Calculated properties

crystal & space group & theory & result \\
\hline
Rb2SrBe2H8 & R-3m & r2SCAN meta-GGA & total magnetic moment per atom 0.00 μB per atom \\
lanthanum cobalt hydride LaCo2H6 & No. 65 & r2SCAN meta-GGA & volume per atom 8.6 Å³ per atom \\
Ti4TaN4 & I4/m & derived from a Pourbaix diagram (r2SCAN, with tabulated energies of ions and oxides) & max. ΔG_pbx per N atom (pH 1, −0.5 to 0 V) 3.345 eV \\
CaVSiO5 & No. 14 & r2SCAN+U & K0 130 GPa \\